{"compound": "Na₂Ta₂Se₃S", "space_group": "P3m1, trigonal", "method": "PBEsol", "hole mass (harmonic mean over directions) [m_e]": 0.699}
{"compound": "CdNi₂Br₆", "space_group": "P3̄1m, trigonal", "method": "SCAN", "remark": "doubtful", "hole mass (harmonic mean over directions) [m_e]": 0.925}
{"compound": "InCdTiCl₆", "space_group": "P312, trigonal", "method": "PBEsol0", "net magnetic moment [μB per atom]": 0.11}
{"compound": "Fe₇Ni₂", "space_group": "P3̄m1, trigonal", "system": "+3.6% biaxial strain in the (0001) plane, other dimensions held", "method": "HISS", "remark": "doubtful: the cells may be in different spin or electronic states, so their differences needn't come from the stated change", "net magnetic moment [μB per atom]": 2.47}
{"compound": "AgNi₂SbTe₄", "space_group": "I4̄2m, tetragonal", "method": "PBEsol+DMFT", "largest lasting moment of a d shell in the paramagnet [μB]": 0.187, "largest instantaneous moment of a d shell [μB]": 0.976, "mass enhancement of the quasiparticles": 1.484}
{"compound": "SrCaSn₂O₆", "space_group": "P4/mmm, tetragonal", "method": "AM05", "lowest optical phonon at the zone centre (negative if imaginary) [cm⁻¹]": -213.4}
{"compound": "ilmenite-type NiTiO₃", "system": "+2% uniaxial strain along [0001]", "method": "r²SCAN", "volume [Å³ per atom]": 10.1, "measured": "unstrained NiTiO3 (R-3): volume 10.08 Å³/atom (diffraction)"}
{"compound": "CeRhCoSnSi", "space_group": "Imm2, orthorhombic", "method": "PBEsol", "net magnetic moment [μB per atom]": 0.00}
{"compound": "Ag5Pd3Al", "space_group": "Imm2", "system": "-2.4% biaxial strain in the (010) plane", "method": "r²SCAN", "lattice constant a [Å]": 3.786, "lattice constant b [Å]": 9.065, "lattice constant c [Å]": 8.340, "density [g/cm³]": 10.27, "mean distance to the nearest neighbour [Å]": 2.694, "shortest distance from Al to its first shell of neighbours [Å]": 2.641}
{"compound": "CaVF₅", "space_group": "Immm, orthorhombic", "method": "r²SCAN", "remark": "not the ground state", "net magnetic moment [μB per atom]": 0.00}
{"compound": "CrFeH", "space_group": "Pmma, orthorhombic", "method": "PBEsol", "density of states within about 0.2 eV of the Fermi level [states/eV per atom]": 0.775, "shear modulus (Hill average) [GPa]": 187.0, "Young's modulus (Hill average) [GPa]": 461.3, "Poisson's ratio (Hill average)": 0.234, "longitudinal speed of sound in a polycrystal [km/s]": 8.247, "transverse speed of sound in a polycrystal [km/s]": 4.862}
{"compound": "CoAuCuBi₃", "space_group": "P3̄m1, trigonal", "system": "-0.8% biaxial strain in the (11-20) plane", "method": "r²SCAN", "lattice constant a [Å]": 4.322, "lattice constant c [Å]": 15.94, "density [g/cm³]": 12.09, "mean distance to the nearest neighbour [Å]": 2.677, "shortest distance from Co to its first shell of neighbours [Å]": 2.521, "longest distance from Co to its first shell of neighbours [Å]": 2.775}
{"compound": "InAlO₃", "space_group": "R3c, rhombohedral", "method": "r²SCAN", "mean electron effective mass [electron masses]": 0.31}
{"compound": "Hf3FeCo2", "space_group": "P-3m1", "system": "+6.75% shear strain between [11-20] and [1-100]", "method": "PBEsol+DMFT", "calculated band gap [eV]": 0.00}
{"compound": "MgZn₃SeTe₃", "space_group": "Amm2, orthorhombic", "method": "HSEsol", "calculated smallest direct gap [eV]": 1.466}
{"compound": "SnBe3S3Se", "space_group": "Pmm2", "method": "r²SCAN", "volume [Å³ per atom]": 18.6}
{"compound": "CsHfSb", "space_group": "P4/nmm, tetragonal", "method": "TASK", "density of states within about 0.2 eV of the Fermi level [states/eV per atom]": 0.852}
{"compound": "Cd₅MgS₃Te₃", "space_group": "Cm, monoclinic", "method": "TPSSh", "calculated band gap [eV]": 1.48}
{"compound": "AgCuHgGeS₄", "space_group": "I4̄, tetragonal", "system": "-3% uniaxial strain along [100]", "method": "PBEsol+D3", "calculated band gap [eV]": 0.00}
{"compound": "Hg2Zn5S7", "space_group": "I-4m2", "system": "-3% biaxial strain in the (001) plane", "method": "HSE06", "calculated band gap [eV]": 1.67}
{"compound": "HfTiRuFe", "space_group": "P4mm, tetragonal", "method": "r²SCAN", "volume [Å³ per atom]": 14.8}
{"compound": "Fr₂CuCl₅", "space_group": "P4/mmm, tetragonal", "system": "-1.5% biaxial strain in the (001) plane", "method": "HSE06", "calculated band gap [eV]": 0.00}
{"compound": "SrPdH6", "space_group": "R-3m", "method": "MACE-MPA-0+D3(BJ) (machine-learned potential)", "remark": "without LO-TO splitting", "highest zone-center phonon frequency [cm⁻¹]": 1902}
{"compound": "thortveitite-type Zn₂V₂O₇", "system": "+5.4% shear strain between [010] and [100]", "method": "r²SCAN", "energy relative to the unstrained cell [meV/atom]": 2.183, "shear stress [GPa]": 1.194}